First-principles data

Formula & Space group & System & Method & Remark & Cell volume per atom [Å³ per atom] & measured \\
\hline
Ga2AlN3 & P3m1 & at 3 GPa & PBE & - & 11 & - \\
ordered In0.6Ga0.4Sb & No. 160 & biaxially strained by -3% in the (0001) plane & LDA & - & 30 & - \\
TiSiO4 & No. 216 & - & PBE+rVV10L & - & 21 & - \\
anatase (TiO2) & - & - & LDA & - & 11 & volume = 11.37 Å³/atom (298 K, diffraction) \\
AuCuAl4 & Cccm & -1.2% uniaxial strain along [100] & PBEsol & - & 16 & - \\
CoMnV2O7 & No. 5 & +3% axial strain in the [010] direction & MACE-MPA-0 (machine-learned potential) & - & 13 & - \\
Sc2YN3 & No. 139 & - & SevenNet-l3i5 (machine-learned potential) & - & 13 & - \\
CdAl & No. 227 & - & revPBE & - & 21 & - \\
Tl3Pb & No. 194 & - & PBEsol & - & 29 & - \\
ordered In0.75Al0.25As & No. 9 & - & PET-OMat-S (machine-learned potential) & - & 28 & - \\
Mg2Cd4Se3Te3 & No. 156 & -2.4% axial strain in the [11-20] direction & PBEsol & - & 30 & - \\
8H-ZnS & No. 186 & - & PBE & - & 20 & volume = 19.71 Å³/atom (8-layer polytype, diffraction) \\
ordered Ba0.5Ca0.5CrO3 & No. 123 & biaxially strained by -1% in the (001) plane & MACE-MPA-0 (machine-learned potential) & not the ground state & 12 & - \\
BaAl2TiO6 & No. 121 & - & MACE-MPA-0+D3(BJ) (machine-learned potential) & - & 11 & - \\
NaVPO5 & No. 15 & without spin polarization & r2SCAN & - & 11 & NaVPO5 (P21/c): volume = 11.10 Å³/atom (293 K, diffraction) \\
PbAl2SnO6 & No. 155 & - & r2SCAN & - & 11 & - \\
WTaTe4 & No. 187 & biaxially strained by -1.5% in the (0001) plane & rev-vdW-DF2 & - & 26 & - \\
ordered Sn0.5Ge0.5O2 & No. 113 & - & PBEsol & - & 11 & - \\
ZnIn2Se4 & No. 5 & - & PBEsol & - & 26 & ZnIn2Se4 (I-4): volume = 26.60 Å³/atom (diffraction) \\
Zr2TiSnTe8 & P2/m & +2% uniaxial strain along [100] & PBE+D3(BJ) & - & 29 & - \\
LaTe3 & No. 63 & +1% axial strain in the [010] direction & LDA & - & 31 & - \\
Ge5Si & No. 44 & - & GFN1-xTB (tight binding) & - & 24 & - \\
Ti4AlGeC2 & P-6m2 & - & LDA & - & 13 & - \\
ScBN2 & P-6m2 & - & rev-vdW-DF2 & - & 14 & - \\
TiCo & No. 123 & 9 GPa & EAM (force field) & - & 13 & - \\
InTiF4 & No. 215 & - & PBEsol & - & 22 & - \\
Pb2GeSe3 & P-3m1 & P-3m1 order with 17% unlike pairs & PET-MAD-S 1.6 (machine-learned potential) & - & 27 & - \\
ZrGeO4 & Pmn21 & -1.5% biaxial strain in the (100) plane & PET-OMAD-S (machine-learned potential) & - & 11 & unstrained ZrGeO4 (I41/a): volume = 10.41 Å³/atom (diffraction) \\
SnC & No. 186 & -0.8% axial strain in the [1-100] direction & PBE & - & 16 & - \\
ordered Mg0.5Cd0.5S0.5Se0.5 & No. 156 & - & vdW-DF-cx & - & 26 & - \\
SnPb3Ge4 & No. 25 & - & PBE & - & 33 & - \\
YPdTlO4 & No. 107 & - & PBE & - & 13 & - \\